Calculated properties

PBEsol predicts that ordered Si0.5Ge0.5 (R3m, #160) ((11-20) plane strained biaxially by +0.5%) has a directionally averaged hole effective mass (harmonic mean) of 0.122 mₑ, an E_strained − E_unstrained of 0.609 meV per atom and a mean biaxial stress (tension positive) of 0.908 GPa.
In the lab, SnPbO3 (Fd-3m) shows a band gap of 2.8 eV (powder, UV-vis diffuse reflectance). HSE06 gives cubic perovskite SnPbO3 (Pm-3m, #221) (initialized in Pm-3m symmetry) a calculated energy band gap of 2.24 eV.
PET-MAD-S 1.6 (machine-learned potential) predicts that TiZr3Hf3N7 (I4mm, #107) ((100) plane strained biaxially by -1.2%) has a volume per atom of 11.4 A^3/atom.
HSEsol predicts that an atomically thin sheet of SnTiHf2S8 has an E_vac − E_VBM of 6.91 eV.
When unstrained Cu3Pd (Pm-3m) is measured, the volume is 12.56 Å³/atom (diffraction). MEAM (force field) gives L12 Cu3Pd (Pm-3m, #221) ((001) plane strained biaxially by +1%) a volume per atom of 12.1 A^3/atom.
PBE predicts that Ti6BSi2 (P-62m, #189) has a density of electronic states g(E) within roughly 0.2 eV on either side of the Fermi level of 0.662 states/eV per atom.
LDA gives ordered CdS0.5Se0.5 (I212121, #24) an enthalpy of formation of -0.60 eV/atom.
LDA predicts that WZr2HfF12 (R-3m, #166) (under uniaxial strain of +1.5% in the [1-100] direction, other dimensions fixed) has a mean distance to the closest neighbouring atom of 2.025 Å, a shortest W–neighbor distance in the first coordination shell of 2.023 Å and a first-shell W bond distance (max.) of 2.042 Å.
Experiment gives AlN (F-43m) a highest zone-centre phonon of 646 cm⁻¹ (film, infrared spectroscopic ellipsometry). PBE predicts that AlN (F-43m) (+0.8% biaxial strain in the (001) plane) (remark: without LO-TO splitting) has a maximum zone-center phonon frequency (no LO-TO splitting) of 631 cm^-1.
In experiments on unstrained SiO2 (quartz, P3121), the band gap is 9.0 eV (approximate). HSE06 gives SiO2 (P6522, #179) (under uniaxial strain of +1.5% in the [0001] direction, other dimensions fixed) a calculated energy band gap of 7.31 eV.
PBEsol gives Hf5Nb3C8 (P4/mmm) (P4/mmm order with 50% unlike pairs) a volume per atom of 11.8 A^3/atom.
GFN1-xTB (tight binding) gives Ti8C5 (R-3m, #166) ((0001) plane strained biaxially by +3%) a volume per atom of 12.2 A^3/atom.
PBE gives HfZrCrN3 (I4mm) an enthalpy of formation of -1.26 eV/atom.
WC gives Ca3O2Se (P-3m1, #164) a calculated smallest direct gap of 1.649 eV.
PET-MAD-S 1.6 (machine-learned potential) gives PbSi5Ge6 (P3m1, #156) a second-order elastic constant C44 of 31.90 GPa, an isotropic Poisson ratio (VRH) of 0.266, a longitudinal acoustic velocity (polycrystalline average) of 5.066 km s⁻¹, a shear sound speed (polycrystalline) of 2.861 km s⁻¹ and an elastic-constant Debye temperature T_D of 333.5 K.
In experiments on GeO2 (rutile, P42/mnm) at ambient pressure, the band gap is 4.68 eV. GW (G₀W₀@LDA) predicts that rutile GeO2 (at p = 10 GPa) has a calculated energy band gap of 4.30 eV.
MACE-MPA-0 (machine-learned potential) predicts that ordered Ge0.875Si0.125 (P3m1, #156) ((0001) plane strained biaxially by +0.5%) has an E_strained − E_unstrained of 0.612 meV per atom and a mean biaxial stress (tension positive) of 0.840 GPa.
PBE gives gray tin (Sn) (under uniaxial strain of +1.6% in the [001] direction, other dimensions fixed) a density of electronic states g(E) within roughly 0.2 eV on either side of the Fermi level of 0.095 states/eV per atom.
LDA gives InYSc2O6 (R3, #146) ((0001) plane strained biaxially by +0.5%) an E_strained − E_unstrained of 0.564 meV per atom and a mean biaxial stress (tension positive) of 1.742 GPa.
As measured, ZrO2 (phase not stated) has a band gap of 5.8 eV. HSE06 predicts that anatase-type ZrO2 has a calculated energy band gap of 5.60 eV.
SevenNet-0 (machine-learned potential) gives Hf2PbBaO6 (P4/mmm, #123) ((001) plane strained biaxially by -0.8%) an E_strained − E_unstrained of 2.058 meV per atom and a mean biaxial stress (tension positive) of -2.878 GPa.
PBE gives TiHf2C3 (P-3m1, #164) ((0001) plane strained biaxially by +1.5%) a calculated energy band gap of 0.00 eV.
LDA predicts that wurtzite CdS (P63mc, #186) (biaxially strained by -2.4% in the (0001) plane, cell otherwise fixed) has an E_strained − E_unstrained of 13.11 meV per atom and a mean biaxial stress (tension positive) of -3.748 GPa.
PBE gives CrWO6 (P4/nmm, #129) (constrained to the WMoO6 lattice) (remark: doubtful) a mean distance to the closest neighbouring atom of 1.787 Å and a mean distance d_avg of the 5 nearest atoms from the Cr site of 1.843 Å.
Experimentally, unstrained AgNO3 (Pbca) has a volume of 12.97 Å³/atom (diffraction). PBEsol gives AgNO3 (R3c, #161) (uniaxial [0001] strain of -2%) a volume per atom of 12.6 A^3/atom.
Measurements on CrSb (P63/mmc) find a = 4.127, c = 5.451 Å (NiAs type, 298 K) and a density of 7.11 g/cm³ (hexagonal, 298 K). PBEsol gives NiAs-type CrSb a unit-cell edge length a of 3.945 Å, a unit-cell edge length c of 5.726 Å, a crystal density of 7.476 g/cm³, a mean distance to the closest neighbouring atom of 2.690 Å, a shortest Sb–neighbor distance in the first coordination shell of 2.690 Å and a first-shell Sb bond distance (max.) of 2.690 Å.
PBE predicts that Pt2TiSeTe5 (P3m1, #156) has a density of electronic states g(E) within roughly 0.2 eV on either side of the Fermi level of 0.399 states/eV per atom, a near-E_F spin polarization of 59.53 % and a maximum spin magnetic moment on a single atom of 0.596 Bohr magnetons.
r2SCAN predicts that IrRh2Sn (I4/mmm) (+3.6% uniaxial strain along [001]) has a mean transverse strain ε_trans of -1.143 %.
r2SCAN predicts that ordered PtPdGe0.5Si0.5 (Cm, #8) (uniaxial [010] strain of -1.2%) has a first-shell Pd bond distance (max.) of 3.160 Å and a mean transverse strain ε_trans of 0.521 %.
Experiment gives KI (Fm-3m) a highest zone-centre phonon of 101 cm⁻¹ (film, far-infrared transmission). PBEsol gives rock salt KI (remark: without LO-TO splitting) a maximum zone-center phonon frequency (no LO-TO splitting) of 99 cm^-1.
PET-MAD-S 1.6 (machine-learned potential) predicts that an atomically thin sheet of WSeS (ε = +2.25% along the shortest lattice translation, zero transverse strain) has an E_strained − E_unstrained of 6.196 meV per atom and a uniaxial stress (tension positive) of 2.855 N/m.
r2SCAN predicts that Cd3Sn5O8 (P4mm, #99) has a calculated energy band gap of 0.00 eV.